Calculated properties

- Ga2 Ge1 Sn1 Y3 (Cm, monoclinic): PBEsol formation energy from the elements -0.8 eV atom⁻¹
- Ag1 Cd1 P1 S4 (I-4, tetragonal): HSE06 theoretical Eg (direct) 3.678 eV, mh* (harmonic average over directions) 0.773 m₀
- Cd1 Hg2 Mg2 S8 Zn3 (Pm, monoclinic): r2SCAN optical absorption threshold at 10 per micron 3.224 eV, reflectivity R(λ = 589 nm) 19.63 %, 589 nm refractive index 2.572, Im(ñ) at 589 nm 0.202, 193 nm refractive index 2.499, Im(ñ) at 193 nm 1.327
- Cr1 Fe1 O6 Sr4 (C2/m, monoclinic): r2SCANh net magnetic moment μ 0.2 μ_B/atom
- monochlorogermane (GeH3Cl) (Cmc21, orthorhombic), at 2 GPa: rVV10 cell volume per atom 14 Å³ per atom
- Ag1 Bi2 F8 (C2/m, monoclinic), at 15 GPa: r2SCAN maximum distance from F to its first-shell neighbors 2.758 Å, volumetric strain -14.06 %
- Cr1 Ti1 Zr1 (Imma, orthorhombic): r2SCAN cell volume per atom 17 Å³ per atom
- Mn4 Pb1 Si3 Sr2 (Amm2, orthorhombic): optB86b-vdW theoretical VBM–CBM gap 0.0 eV
- Mg2 Sn1 Te3 (P-3m1, trigonal): HSE06 Hill shear modulus 27.66 GPa, Young's modulus E in the Hill approximation 69.67 GPa, elastic stiffness coefficient c11 82.49 GPa, elastic stiffness coefficient c12 29.16 GPa, elastic stiffness coefficient c13 32.73 GPa, elastic stiffness coefficient c33 80.56 GPa
- Ba1 Cu2 Eu1 F2 Se2 (P4mm, tetragonal): MS-PBEl largest atomic spin magnetic moment 6.641 μB, median energy of optical excitations 4.320 eV
- C3H12AlN (R3m), at 2 GPa: HISS (remark: doubtful) mh* (harmonic average over directions) 3.009 m₀
- Hf2 Se6 Te1 (P-31m, trigonal): evGW0@r2SCAN theoretical VBM–CBM gap 2.1 eV
- D03-ordered triiron aluminide, (111) biaxial strain, ε∥ = +2%, ε⊥ = 0: LDA element-resolved orbital moment for the most magnetic element 0.042 μB, E_strain 4.130 meV per atom, average of the two in-plane principal stresses (tension taken as positive) 5.490 GPa
- Cu2GeS3 (Imm2), +1% biaxial strain in the (001) plane: HSE06 (remark: doubtful) theoretical Eg (direct) 0.645 eV [experiment: unstrained Cu2GeS3 (Cc): band gap 1.59 eV (exciton photoluminescence)]
- Co4 Fe5 Si3 (Imm2, orthorhombic): optPBE-vdW net magnetic moment μ 1.3 μ_B/atom
- BaSrMg4O6 (C2/m): PET-OMat-S (machine-learned potential) lowest Γ-point phonon frequency excluding acoustic modes (imaginary reported as negative) 56.69 cm⁻¹